Calculated properties

## ordered Ga0.5Al0.5Se0.5S0.5 in P3m1, no. 156, zinc on the gallium site (next to 1 Ga and 3 S), substituted fraction x = 1/8
PBE+D3(BJ) results
remark: doubtful: the moment doesn't fit the electron count, so bands are partly filled on this k-mesh
total spin moment per cell: 0.555 μB
largest single-site spin moment (m_max): 0.028 μB

## NbWSi4 in P21/m, no. 11, (010) facet, 4.6 Å slab
DFT (PBEsol) results
surface energy γ: 2.32 J m⁻²

## ordered Li2S0.5Se0.5 in R-3m, no. 166, (11-20) facet, 8.3 Å slab
DFT-LDA results
ionization potential (IP): 5.47 eV

## ordered InAlSe1.5Te1.5 in Pm, no. 6
PBE+D3(BJ) results
cell length a: 7.020 angstrom
b-axis length: 3.926 angstrom
c lattice constant: 9.796 angstrom
mass density: 5.566 g cm⁻³
mean nearest-neighbour (NN) spacing: 2.602 angstrom
lattice parameter β (conventional cell): 93.41 deg

## MgPt2Al in P21, no. 4, (001) facet, 14.9 Å slab
WC results
work function Φ: 4.09 eV

## ZrMoS4 in Pmmn, no. 59, 2D form, layer number N = 1
DFT-LDA results
remark: doubtful: it includes the strain energy of another functional's geometry
E_f: -1.16 eV atom⁻¹

## Na2Au3 in Immm, (100) surface, 4.8 Å film
PBE+D3(BJ) results
work function Φ: 4.53 eV

## In2Ga2AlP5 in R3m, (11-20) surface, 6.0 Å film
DFT (PBEsol) results
ionization potential (IP): 5.40 eV

## Ge2Hf3SiN8 in Pm, no. 6
DFT (PBEsol) results
remark: doubtful
E_f: -0.98 eV atom⁻¹

## Au3In in Pmmn, (100) surface, 4.7 Å film
DFT (PBE) results
work function Φ: 4.56 eV

## GeSi2C2Sn in P3m1, (11-20) surface, 3.5 Å film
DFT (PBEsol) results
electron affinity (EA): 4.17 eV

## zinc-blende tantalum carbide, (110) facet, 8.5 Å slab
r2SCAN+SOC results
work function Φ: 4.15 eV
measured: TaC (Fm-3m): work function = 3.93 eV (298 K)

## tetragonal tungsten disilicide, (001) facet, 15.6 Å slab
DFT (PBEsol) results
surface energy γ: 2.81 J m⁻²

## Hg3Zn3Se5Te in P3m1, no. 156
SevenNet-l3i5 (machine-learned potential) results
bulk modulus B0: 44 GPa

## AgInSe2 in P4/nmm, neutral In-on-Ag antisite, 32-atom cell, from the pure elements
r2SCAN meta-GGA results
remark: doubtful: it includes the strain energy of another functional's geometry
energy of formation: -1.13 eV

## germanium diselenide (GeSe2) in Fdd2, no. 43, (010) facet, 9.8 Å slab
DFT (PBEsol) results
theoretical band gap Eg: 1.06 eV
measured: bulk GeSe2 (amorphous): optical gap = 2.18 eV (298 K, Tauc gap)

## Ba3Sc2O6 in I4/mmm, no. 139, (101) facet, 4.0 Å slab
DFT (PBEsol) results
surface energy γ: 0.71 J m⁻²

## ordered Cd0.5Zn0.5O in P3m1, no. 156
DFT (PBE) results
cell length a: 3.414 angstrom
c lattice constant: 17.17 angstrom

## LaSbTe in P4/nmm, no. 129, (100) facet, 4.4 Å slab
DFT (PBE) results
mean nearest-neighbour (NN) spacing: 3.069 angstrom
film thickness t from the outermost nuclear positions: 3.780 angstrom
shortest nearest-neighbor distance: 2.970 angstrom

## Y2PF3 in Cmmm, no. 65, carbon on the phosphorus site, substituted fraction x = 1/4
optB88-vdW results
remark: doubtful: it includes the strain energy of another functional's geometry
energy of substitution: 3.42 eV

## Li2PdGa in F-43m, no. 216, (110) facet, 6.4 Å slab
PET-MAD-S 1.6 (machine-learned potential) results
surface energy γ: 0.96 J m⁻²

## ordered Mg0.5Cd0.5O in Pm, no. 6
r2SCAN meta-GGA results
average nearest-neighbor distance around Cd (CN = 4): 2.184 angstrom

## NbSSe in R3m, no. 160, 2D form, 4L
PBE+D3(BJ) results
remark: doubtful
work function Φ: 5.83 eV

## In5GaTe5Se, sheet
PBE0@PBE results
theoretical band gap Eg: 2.52 eV

## gamma-indium monoselenide in R3m, no. 160, 2D form, 2L
PBE+D3 results
theoretical band gap Eg: 1.05 eV
measured: InSe (gamma, layered, R3m): optical gap = 1.9 eV (few layers, 2 layers, photoluminescence)

## ordered Cd0.2Hg0.2Zn0.6S in R3m, no. 160
HSE06 hybrid DFT results
theoretical minimum direct band gap: 1.851 eV

## ordered Si0.5Ge0.5O2 in P1, no. 1
rVV10 results
remark: doubtful: it includes the strain energy of another functional's geometry
ΔE_mix vs. P1 SiO2 and P1 GeO2: 13.81 meV/atom

## ScIn2AlO6 in R3, neutral Sc-on-In antisite (site 1 of 2), 40-atom cell, from the pure elements
LAK results
remark: doubtful: it includes the strain energy of another functional's geometry
energy of formation: -4.68 eV

## C in Fd-3m
MEAM (force field) results
highest zone-center phonon frequency of the computed cell: 884.2 cm-1

## ordered W0.5Mo0.5Se2 in Pmma, no. 51
optB88-vdW results
hole effective mass mh* harmonically averaged over directions: 0.905 m0

## BaAg2SnSe4 in I222, no. 23, (010) facet, 7.7 Å slab
PET-MAD-S 1.6 (machine-learned potential) results
surface energy γ: 0.24 J m⁻²

## ordered CuAl0.5In0.5W2O8 in C2, no. 5
PET-MAD-S 1.6 (machine-learned potential) results
transverse sound velocity vt of the polycrystalline aggregate: 2.565 km s⁻¹
elastic-constant Debye temperature TD: 383.5 K